KLaTi2O6 (Pmm2), Na substituting for K, 1 in 4 / DFT (PBEsol) / lattice constant a 3.884 Å / lattice constant b 7.800 Å / lattice constant c 3.865 Å / mean distance from the doped site to its 12 nearest neighbours 2.811 Å / change in volume per atom -0.716 %
SnGeSi (#156) / optB86b-vdW / calculated band gap 0.00 eV
(001)-oriented Li2AgSn2 surface (#141), thickness t = 5.0 Å / DFT (PBEsol) / work function 3.42 eV
β-tin elemental silicon (#141), neutral carbon interstitial, 32 atoms per supercell / DFT (PBEsol) / largest shift of a host atom 0.420 Å
ilmenite-type ZnGeO3 (R-3) / DFT (r2SCAN) / volume 9.9 Å³/atom
(010)-oriented MgZnO2 surface (#8), thickness t = 6.5 Å / DFT (PBEsol) / electron affinity 3.62 eV
anhydrite (CaSO4) (Cmcm) / SevenNet-l3i5 (machine-learned potential) / volume 13.2 Å³/atom; vs observed: volume = 12.71 Å³/atom (diffraction)
AlOCl (aluminum oxide chloride) (#59) / r2SCAN+D3(BJ) / volume 14.6 Å³/atom; vs observed: volume = 16.71 Å³/atom (diffraction)